Computed values

## Ag5H2F12 [P21/c]
DFT-r2SCAN results
average volume per atom: 12.7 Å³ per atom

## mu-phase W6Co7
DFT-r2SCAN results
average volume per atom: 12.8 Å³ per atom

## In4As3P [P-43m]
r²SCAN+rVV10 results
average volume per atom: 27.4 Å³ per atom

## monoclinic Mg3B6C8 [P21/c]
DFT-r2SCAN results
average volume per atom: 9.4 Å³ per atom

## monoclinic PrZn3MnN4 [Pm]
DFT-r2SCAN results
average volume per atom: 12.4 Å³ per atom

## rhombohedral Ba2AsI [R-3m]
DFT-HSE06 results
average volume per atom: 42.3 Å³ per atom

## orthorhombic AlTiTaN4 [Imma]
DFT-r2SCAN results
average volume per atom: 10.9 Å³ per atom

## orthorhombic MnSc2S4 [Imma]
DFT-r2SCAN results
average volume per atom: 21.7 Å³ per atom
experiment: MnSc2S4 (Fd-3m): volume 21.30 Å³/atom (diffraction)

## rhombohedral V3Tc3MnRu [R-3m]
r²SCAN+rVV10 results
average volume per atom: 13.4 Å³ per atom

## triclinic Ba3MoOSe4 [P-1]
DFT-r2SCAN results
average volume per atom: 30.8 Å³ per atom

## cubic BaCl2 [Fm-3m]
DFT-r2SCAN results
average volume per atom: 33.0 Å³ per atom
experiment: volume 32.95 Å³/atom (diffraction)

## orthorhombic CrP2N5 [Pbam]
r²SCAN+rVV10 results
average volume per atom: 10.1 Å³ per atom